Simulation summary

We ran MACE-MPA-0 (machine-learned potential) on SnNb5 (No. 65) and found that its incompressibility is 179 GPa.
We ran PET-MAD-S 1.6 (machine-learned potential) on GaCdPd6 (No. 187) and found that its incompressibility is 147 GPa.
We ran r2SCAN+D3(BJ) on indium(II) selenide (No. 12) and found that its incompressibility is 27 GPa. In the lab, it shows a bulk modulus of 44 GPa (equation-of-state fit).
We ran HSE on CsRb2Au3SbAs (R3m) and found that its incompressibility is 18 GPa.
When Y2ZrP3 (I4/mmm) is calculated with GGA-PBEsol, the incompressibility is 108 GPa.
When Cu2GeSe3 (Cmc21) is calculated with SevenNet-0 (machine-learned potential), the incompressibility is 58 GPa.
When Ru4VGe3 (No. 139) is calculated with PET-OMat-S (machine-learned potential), the incompressibility is 213 GPa.
We ran PET-OMat-S (machine-learned potential) on Cu5Ta (No. 123) and found that its incompressibility is 147 GPa.
We ran GAM on InAlSc2N4 (No. 6) and found that its incompressibility is 135 GPa.
When In6Y (No. 125) is calculated with GGA-PBEsol, the incompressibility is 54 GPa.
We ran MACE-MPA-0 (machine-learned potential) on Rh5Y4Sr (No. 123) and found that its incompressibility is 91 GPa.
When Ag2Au2Ti7Zr (No. 107) is calculated with PET-OMat-S (machine-learned potential), the incompressibility is 113 GPa.
When Cu3Ni2Co2 (No. 160) is calculated with EAM (force field), the incompressibility is 145 GPa.
We ran GGA-PBEsol on RhZrAs (No. 189) and found that its incompressibility is 191 GPa.
We ran MACE-MPA-0 (machine-learned potential) on Ni2Ti2GeSi (No. 26) and found that its incompressibility is 160 GPa.
When reidite (zirconium orthosilicate) (No. 88) is calculated with N12, the incompressibility is 246 GPa. Measurements on ZrSiO4 (phase not stated) find a bulk modulus of 228 GPa.
We ran HSE on AlMo2W (No. 131) and found that its incompressibility is 257 GPa.
We ran GGA-PBEsol on Sn2Ru2Mg (No. 127) and found that its incompressibility is 148 GPa.
When Cu8U3ScSi8 (No. 107) is calculated with PET-OMat-S (machine-learned potential), the incompressibility is 122 GPa.
When AlGa4NP4 (P1) is calculated with GFN1-xTB (tight binding), the incompressibility is 72 GPa.
When InAg2BS4 (No. 82) is calculated with SevenNet-l3i5 (machine-learned potential), the incompressibility is 65 GPa.
We ran PET-MAD-S 1.6 (machine-learned potential) on Al2InScCu4Se8 (No. 38) and found that its incompressibility is 64 GPa.
We ran GGA-PBEsol on Ni3CoFe (No. 8) and found that its incompressibility is 226 GPa.
We ran MACE-MPA-0 (machine-learned potential) on Mn2Co2SiGe (P-6m2) and found that its incompressibility is 145 GPa.
We ran GGA-PBEsol on Zr3Ti2Ag (P4/mmm) and found that its incompressibility is 108 GPa.
When Sn4PbGe3Se2Te6 (Pm) is calculated with PET-MAD-S 1.6 (machine-learned potential), the incompressibility is 29 GPa.
We ran MACE-MPA-0 (machine-learned potential) on Mg10LaBa3Si6 (No. 107) and found that its incompressibility is 45 GPa.
We ran r²SCAN on Sc4Y2P2As3Sb (No. 8) and found that its incompressibility is 85 GPa.
When Be2GeSiP4 (No. 82) is calculated with MACE-MPA-0+D3(BJ) (machine-learned potential), the incompressibility is 99 GPa.
We ran r²SCAN on Tl2MgSiTe4 (No. 121) and found that its incompressibility is 24 GPa.
We ran GGA-PBEsol on NiWO4 (P21/c) and found that its incompressibility is 197 GPa. In experiments on NiWO4 (monoclinic wolframite, P2/c), the bulk modulus is 137 GPa (powder, high-pressure synchrotron XRD).
We ran GGA-PBEsol on HgAgRbSe2 (No. 119) and found that its incompressibility is 28 GPa.